Computed values

- MgCd2Te3 (space group Cm), Imm2 order: PET-OMat-S (machine-learned potential) cell volume per atom 35.7 Å³ per atom
- C7H5As (space group Pc, no. 7): r2SCAN+D3(BJ) cell volume per atom 12.3 Å³ per atom
- NaLi2YP2 (space group P-3m1, no. 164): r2SCANh cell volume per atom 17.4 Å³ per atom
- KBaAs (space group F-43m): LDA cell volume per atom 36.6 Å³ per atom
- Rh6PdCu (space group C2/m), +0.75% biaxial strain in the (001) plane: PET-OMat-S (machine-learned potential) cell volume per atom 14.1 Å³ per atom
- Pd4Cu3Ge (space group I4/mmm, no. 139), +1.2% biaxial strain in the (001) plane: PBEsol cell volume per atom 13.4 Å³ per atom
- SrAuAs (space group P-6m2, no. 187), at 0.5 GPa: PET-MAD-S 1.6 (machine-learned potential) cell volume per atom 24.6 Å³ per atom
- Pb4SnSTe4 (space group I4/mmm, no. 139), -1.6% uniaxial strain along [001]: r2SCAN cell volume per atom 32.6 Å³ per atom
- Cs2NaNF6 (space group Fm-3m, no. 225), at 3 GPa: WC cell volume per atom 14.6 Å³ per atom
- Nb2Ru3Sn2 (space group R3m, no. 160): PET-OMat-S (machine-learned potential) cell volume per atom 17.9 Å³ per atom
- chalcopyrite AgAlS2 (space group I-42d, no. 122): vdW-DF-cx cell volume per atom 21.3 Å³ per atom; vs measured: volume = 20.80 Å³/atom (diffraction)
- Ru2CuAl6 (space group C2/m, no. 12): PBEsol cell volume per atom 13.9 Å³ per atom
- VRh6In (space group P4/mmm, no. 123): r2SCAN+rVV10 cell volume per atom 14.1 Å³ per atom
- CO2 (space group P2_1/c, no. 14): PBEsol cell volume per atom 8.5 Å³ per atom; vs measured: CO2 (Pa-3): volume = 14.82 Å³/atom (150 K, diffraction)
- ordered Sn0.25Ge0.75Se (space group Pmmm, no. 47): PET-MAD-S 1.6 (machine-learned potential) cell volume per atom 23.7 Å³ per atom
- Hg2PoTe (space group P4/mmm, no. 123), +1% uniaxial strain along [110]: PBEsol cell volume per atom 28.3 Å³ per atom
- Ga2AlP3 (space group Cm, no. 8), Cm order with 39% unlike pairs: r2SCAN cell volume per atom 20.3 Å³ per atom
- Ti4NiAu3 (space group P4/mmm, no. 123): r2SCAN cell volume per atom 15.9 Å³ per atom
- TaNb3Mo3Al (space group R3, no. 146), +1.5% biaxial strain in the (11-20) plane: PBEsol cell volume per atom 16.7 Å³ per atom
- Rh3P2 (space group P-4m2, no. 115): PBEsol cell volume per atom 13.6 Å³ per atom
- C2H12N12O4 (space group C2/c, no. 15), at 3 GPa: PET-MAD-S 1.6+D3(BJ) (machine-learned potential) cell volume per atom 8.1 Å³ per atom; vs measured: C2H12N12O4 (C2/c) at ambient pressure: volume = 9.21 Å³/atom (173 K, diffraction)
- SnTiBr6 (space group C2/m, no. 12): HSE06+D3 cell volume per atom 32.1 Å³ per atom
- 1:2 ordered perovskite Ba3MgTa2O9, at 3 GPa: HISS cell volume per atom 13.3 Å³ per atom; vs measured: Ba3MgTa2O9 (P-3m1) at ambient pressure: volume = 13.65 Å³/atom (diffraction)
- Co4PtAl5 (space group P4/mmm, no. 123), +1.6% biaxial strain in the (001) plane: PBEsol cell volume per atom 12.0 Å³ per atom
- EuCu2Al (space group R-3m): HSE06 cell volume per atom 21.1 Å³ per atom
- PbSn5Se6 (space group C2/m, no. 12): r2SCAN cell volume per atom 27.6 Å³ per atom
- Pt2SeO (space group P4/mmm): r2SCAN cell volume per atom 15.3 Å³ per atom
- Cd2WVN4 (space group P-6m2, no. 187): r2SCAN cell volume per atom 11.1 Å³ per atom
- La2Pd3ZnSb4 (space group P-4m2, no. 115): PBEsol cell volume per atom 22.5 Å³ per atom
- SiTe2 (space group Pa-3, no. 205), -0.8% uniaxial strain along [111]: OFR2 cell volume per atom 25.5 Å³ per atom
- CaZn2O3 (space group P3m1, no. 156): PBEsol cell volume per atom 13.5 Å³ per atom
- NbAs (space group I4_1md, no. 109), -1.5% uniaxial strain along [110]: BEEF-vdW cell volume per atom 17.7 Å³ per atom; vs measured: unstrained NbAs (I41md): volume = 17.39 Å³/atom (diffraction)